First-principles data

PtRh (R-3m), -1.5% (10-10) biaxial strain by DFT (PBE) → computed bandgap 0.0 eV
TaInLaKO6 (P4mm) by MACE-MPA-0 (machine-learned potential) → average volume per atom 14 Å3/atom
RuFe7 (P-6m2) by SCAN → DOS near E_F (about ±0.2 eV) 1.052 states/eV per atom
Pb2SSe (R-3m), under biaxial strain of +1.5% in the (0001) plane, other dimensions fixed by DFT (PBE) → strain energy 4.705 meV per atom, avg. in-plane stress (+ = tension) 1.576 GPa
Mo2W2S7Se (Cm), under biaxial strain of +2.4% in the (100) plane, other dimensions fixed by PBE+D3(BJ) → m_h* (harmonic average over directions) 0.637 mₑ, strain energy 17.34 meV per atom, avg. in-plane stress (+ = tension) 6.244 GPa
VCa3CAs2 (P-6m2) by PW91 (remark: doubtful: it includes the strain energy of another functional's geometry) → formation energy -0.3 eV per atom
Cs6Ni2O5 (C2/m) by PBE+U → lattice constant a 7.485 Å, b-axis lattice constant 12.41 Å, c-axis lattice parameter 7.355 Å, conventional unit cell angle β 96.20 deg
CrN (chromium nitride) (P63/mmc) by SevenNet-l3i5 (machine-learned potential) → average volume per atom 8 Å3/atom; vs measured: CrN (Fm-3m): volume = 8.92 Å³/atom (diffraction)
MgTiO3 (magnesium titanate) (Pm-3m) by DFT (PBE) → electron band mass 0.31 mₑ
CoCl2 (cobalt chloride), nanosheet, +4% uniaxial strain along the shortest lattice vector, other dimensions fixed by WC → highest spin magnetic moment among all atomic sites 2.490 μ_B
Li2TiWO6 (R3) by LDA+U (remark: doubtful) → electron band mass 1.37 mₑ
SnCuNi2 (P3m1), -1.5% (0001) biaxial strain by DFT (LDA) → DOS near E_F (about ±0.4 eV) 0.585 states/eV per atom
Zn2SrBaGe2 (P-6m2) by DFT (PBE) → frequency of the lowest Γ-point optical mode (negative values denote imaginary frequencies) 62.23 1/cm
4H-silicon carbide (P63mc), -1.2% (0001) biaxial strain by GFN1-xTB (tight binding) → m_h* (harmonic average over directions) 1.030 mₑ, strain energy 5.104 meV per atom, avg. in-plane stress (+ = tension) -6.137 GPa; vs measured: unstrained SiC (4H, P63mc): hole mass = 1 m_e (300 K)
Ti4S5SeTe2 (P3m1), pressurized to 2 GPa by PBE+D3(BJ) → lattice constant a 3.369 Å, c-axis lattice parameter 23.83 Å, density 4.863 g/cc, mean NN distance 2.479 Å
MoTiNa2O6 (R3), +3% (0001) biaxial strain by PET-OMAD-S (machine-learned potential) → strain energy 14.26 meV per atom, avg. in-plane stress (+ = tension) 6.278 GPa